DFT results

When As2O3 (P21/c) is measured, the volume is 15.30 Å³/atom (diffraction). Calculations on As2O3 (R3m) with DFT-LDA (remark: doubtful: it relaxed to a cell whose proportions differ from the given one's by over 8%) yield an average volume per atom of 16.3 A^3/atom. With r2SCAN meta-GGA, we obtain for MgHf3Ir2NiIn2 (Amm2) a volumetric mass density of 12.69 g/cm³, a mean nearest-neighbour distance of 2.667 angstrom, a lattice parameter a of 3.269 angstrom, a b of 13.16 angstrom, a length of lattice vector c of 7.499 angstrom and a mean Hf-site bond distance (CN = 13) of 3.036 angstrom. With MACE-MPA-0 (machine-learned potential), we obtain for TiAg2Al5 (I4/mmm) (lattice fixed to that of TiCo2Al5) a G_VRH of 82.49 GPa, a Hill-averaged Young's modulus of 220.6 GPa, a C11 of 306.0 GPa, a C12 of 142.2 GPa, a C13 of 209.7 GPa and a C33 of 318.5 GPa. Calculations on Cu2CdSnTe4 (Ama2) with SevenNet-l3i5 (machine-learned potential) yield an average volume per atom of 31.0 A^3/atom. Experiment gives unstrained Mg3BN3 (P63/mmc) a volume of 12.46 Å³/atom (diffraction). Calculations on Mg3BN3 (P4/mmm) (under biaxial strain of +1% in the (001) plane) with MACE-MPA-0 (machine-learned potential) yield an average volume per atom of 11.1 A^3/atom. With HSE06 hybrid DFT, we obtain for Lu3CAs (Cmcm) a formation energy from the elements of -0.90 eV atom⁻¹. With rVV10, we obtain for C2H8N4O3 (P21/c) a lowest zone-center optical phonon frequency (negative if imaginary) of 51.76 cm⁻¹. With vdW-DF2, we obtain for Pd6NiAg (P4/mmm) (+1% uniaxial deformation along [001], cell otherwise fixed) an electronic DOS in a window of about ±0.2 eV centered on the Fermi energy of 1.464 states/eV per atom, a spin polarisation of the electronic states near the Fermi level of -38.71 % and a maximum atom-resolved spin moment of 0.741 μB. Calculations on δ-Pd2Al3 (P-3m1) (under uniaxial strain of +2% in the [1-100] direction) with WC yield an electronic DOS in a window of about ±0.2 eV centered on the Fermi energy of 0.237 states/eV per atom. Calculations on Pb2Mg6Se4Te3S (Fmm2) with r2SCAN meta-GGA yield an electron effective mass m* of 0.39 m₀. With HSE06+D3, we obtain for MgAl2GeO6 (P-3m1) ((0001) biaxial strain, ε∥ = -2.4%, ε⊥ = 0) a calculated band-gap energy of 2.34 eV. Calculations on Sr3Ta2O8 (R-3m) (under uniaxial strain of +1% in the [1-100] direction) with r2SCAN meta-GGA yield an average volume per atom of 15.9 A^3/atom.